{"formula": "Ag3AuSe2", "sg": "R32", "expt.": "Ag3AuSe2 (I4132): band gap 0.9 eV (powder, diffuse reflectance)", "xc": "mBEEF", "calculated E_gap [eV]": 0.16}
{"formula": "CaAuBi", "sg": "P63mc", "xc": "LDA", "calculated E_gap [eV]": 0.00}
{"formula": "ordered In0.5Al0.5N", "sg": "R-3m", "case": "+1.6% biaxial strain parallel to (11-20)", "expt.": "In0.5Al0.5N (alloy, wurtzite, P63mc): optical gap 2.56 eV (film, sputtered on sapphire, degenerate n-type 10^20-10^21 cm-3, Burstein-Moss shifted)", "xc": "r²SCAN", "calculated E_gap [eV]": 2.22}
{"formula": "wurtzite BeTe", "case": "at 4 gigapascals", "expt.": "BeTe (F-43m) at ambient pressure: band gap 2.8 eV (indirect)", "xc": "HSE", "calculated E_gap [eV]": 2.71}